Simulation summary

With r²SCAN+rVV10, we obtain for orthorhombic GaThN (Cmcm) a volume of 20.6 A^3/atom.
Calculations on rhombohedral tungsten trioxide (R3) with DFT (r2SCAN) yield a volume of 17.0 A^3/atom. Measurements on WO3 (P21/c) find a volume of 13.24 Å³/atom (diffraction).
With DFT (r2SCAN), we obtain for ReAl2 (P6222) (no spin) a volume of 14.3 A^3/atom.
Calculations on K2LiBAs2 (Cccm) with r²SCAN+rVV10 yield a volume of 26.0 A^3/atom.
Calculations on HfPtGe (Pnma) with DFT (r2SCAN) yield a volume of 16.8 A^3/atom.
Calculations on orthorhombic SrPr₄Pt₅ (Cmcm) with r²SCAN+rVV10 yield a volume of 24.5 A^3/atom.
With DFT (r2SCAN), we obtain for tetragonal NaZrMnH₆ (P4/nmm) a volume of 8.6 A^3/atom.
With DFT (r2SCAN), we obtain for cubic NaSr₄B₃N₆ (Im3̄m) a volume of 15.3 A^3/atom. In the lab, NaSr4B3N6 (Im-3m) shows a volume of 15.48 Å³/atom (diffraction).
Calculations on Ba2Pt (R-3m) with DFT (r2SCAN) yield a volume of 46.0 A^3/atom.
Calculations on trigonal selenium disulfide (P3̄m1) with rev-vdW-DF2 yield a volume of 21.0 A^3/atom.
With DFT (r2SCAN), we obtain for rhombohedral RbK₂TbCl₆ (R3) a volume of 33.5 A^3/atom.
Calculations on tetragonal SrMg₂MoN₄ (I4̄2m) with DFT (r2SCAN) yield a volume of 13.8 A^3/atom.
With DFT (r2SCAN), we obtain for orthorhombic PbPtO₃ (Cmcm) a volume of 13.1 A^3/atom.
With DFT (r2SCAN), we obtain for delafossite YCuO2 (R-3m) a volume of 15.3 A^3/atom.
With r²SCAN+rVV10, we obtain for orthorhombic NaBa₃SnSb (Pmn2₁) a volume of 39.6 A^3/atom.
With DFT (r2SCAN), we obtain for LiAgTe (Pnma) a volume of 24.4 A^3/atom.
With r²SCAN+D4, we obtain for RhPt2Bi3 (P3m1) a volume of 23.4 A^3/atom.
With r²SCAN+rVV10, we obtain for orthorhombic indium(I) tetrafluoroborate (Cmcm) a volume of 15.0 A^3/atom. As measured, InBF4 (Pnma) has a volume of 16.09 Å³/atom (diffraction).
With hybrid DFT (HSE06), we obtain for anatase (titanium dioxide) a volume of 11.3 A^3/atom. As measured, it has a volume of 11.17 Å³/atom (diffraction).
With DFT (r2SCAN), we obtain for orthorhombic CaAgVO₄ (Cmcm) a volume of 13.9 A^3/atom. As measured, CaAgVO4 (Pnma) has a volume of 13.83 Å³/atom (diffraction).
With DFT (r2SCAN), we obtain for O3-sodium titanium disulfide a volume of 18.4 A^3/atom. Measurements on NaTiS2 (R-3m) find a volume of 17.87 Å³/atom (diffraction).
Calculations on rhombohedral InCrO₃ (R3̄) with r²SCAN+U yield a volume of 11.2 A^3/atom.
With r²SCAN+rVV10, we obtain for monoclinic BaAl₂TeI₆ (Cc) a volume of 42.3 A^3/atom.
Calculations on CaZn2As2 (P-3m1) with hybrid DFT (HSE06) yield a volume of 21.1 A^3/atom. In the lab, it shows a volume of 21.03 Å³/atom (diffraction).